tetragonal Zr-Ti-Ir-Cu compound Zr$_{2}$Ti$_{2}$IrCu in P4/mmm, 1 + 1 superlattice | DFT-HSE06 | density of states within about 0.4 eV of the Fermi energy 0.419 states/eV per atom
triclinic Sr$_{2}$Li$_{2}$BiSbTe$_{6}$ in P$\bar{1}$, 2 + 2 superlattice | DFT-r2SCAN | ΔH$_{f}$ -1.00 eV atom⁻¹
tetragonal AgIn$_{3}$As$_{2}$Se$_{2}$ in P$\bar{4}$m2 | DFT-r2SCAN | atomic volume 28.3 Å³/atom
Y3PSbAs in P4/mmm, 1 + 1 superlattice | DFT (LDA) | atomic volume 24.1 Å³/atom
monoclinic Mg$_{2}$TiGeO$_{6}$ in C2/m, 1 + 1 superlattice | DFT-HSE06 | atomic volume 9.4 Å³/atom
trigonal cesium molybdenum iodide (Cs$_{2}$MoI$_{6}$) in P$\bar{3}$m1 | DFT-PBEsol | atomic volume 40.0 Å³/atom
tetragonal SrPtSnSiGe in P4mm, 1 + 1 superlattice | revTPSS (remark: doubtful: it includes the strain energy of another functional's geometry) | ΔH$_{f}$ -0.66 eV atom⁻¹
wurtzite zinc(II) sulfide | HISS | m$_{e}$* 0.21 m_0; vs measured: electron mass 0.28 m_e (experimental value quoted from Madelung's 1992 compilation)
monoclinic ordered GaAs$_{0.25}$P$_{0.25}$Sb$_{0.5}$ in C2/m, 1 + 1 superlattice | DFT-r2SCAN | density of states within about 0.4 eV of the Fermi energy 0.400 states/eV per atom
monoclinic Sn$_{3}$Pb$_{3}$S$_{2}$Te$_{4}$ in Pm | DFT-r2SCAN | ΔH$_{f}$ -0.42 eV atom⁻¹
tetragonal strontium magnesium indium oxide (SrMg$_{2}$InO) in P4/mmm | MACE-MPA-0 (machine-learned potential) | atomic volume 21.0 Å³/atom
CaCdSi2O6 in P4/mmm, 1 + 1 superlattice | DFT-r2SCAN | atomic volume 9.1 Å³/atom